Mg₄RbSb₃ (P4/mmm), +1% [001] uniaxial strain by PBE0 → ΔE vs. the undeformed cell 0.379 meV atom⁻¹, σ (uniaxial, tension positive) 0.310 GPa
TiY₃O (Pm3̄m), at the lattice parameters of Y₃ZrO by r2SCAN → net spin moment 0.61 μB/atom
UPdSb2 (P4/nmm), +2% biaxial strain in the (001) plane by HSE06 → calculated energy band gap 0.00 eV
VSc₂AsO₈ (Amm2), (001)-plane biaxial strain: +2.25%, cell clamped out of plane by PBEsol → calculated energy band gap 3.12 eV
Sc4GeAsTe2 (P2/m) by PBEsol → lowest zone-centre optic mode frequency (negative when imaginary) 80.02 cm-1
V₂Mo₂STe₇ (P3m1), +1% [0001] uniaxial strain, lateral dimensions fixed by r2SCAN+D3(BJ) → net spin moment 0.17 μB/atom
Ga₂In₃N₃Sb₂ (Imm2) by PBEsol → atomic volume 19.5 A^3/atom
MoHfS₂Te₂ (P6̄m2) by PET-MAD-S 1.6 (machine-learned potential) (remark: doubtful: it includes the strain energy of another functional's geometry) → heat of formation -0.68 eV atom⁻¹
WTaMoRu5 (Cm) by PBEsol → heat of formation -0.08 eV atom⁻¹
CoCuYGe₂ (I4̄m2) by MACE-MPA-0 (machine-learned potential) → G_Hill 48.71 GPa, isotropic Young's modulus in the Voigt–Reuss–Hill (VRH) scheme 127.1 GPa, c11 172.6 GPa, c12 65.10 GPa, c13 85.39 GPa, c33 160.3 GPa
NiO (Fm-3m) by r2SCAN (remark: not the ground state; without LO-TO splitting) → top zone-centre optical mode 270 cm-1; vs lab value: highest zone-centre phonon = 399 cm⁻¹ (at room temperature, by infrared reflectivity, on a single crystal)
NiCoFe₂ (P6̄m2) by MACE-MPA-0 (machine-learned potential) → lowest zone-centre optic mode frequency (negative when imaginary) 69.15 cm-1
Ga₄RhLaSi₂ (P4/mmm) by PBEsol (remark: without LO-TO splitting) → top zone-centre optical mode 452 cm-1
C₄H₆N₄O₃Te₂ (P1̄) by TASK → calculated energy band gap 3.15 eV
Sn₂C₃ (Imma) by r2SCAN+D3(BJ)-ATM → heat of formation 1.05 eV atom⁻¹
NiRu₅W₂ (Amm2) by PBEsol → electronic density of states near the Fermi level (within about 0.2 eV) 0.673 states/eV per atom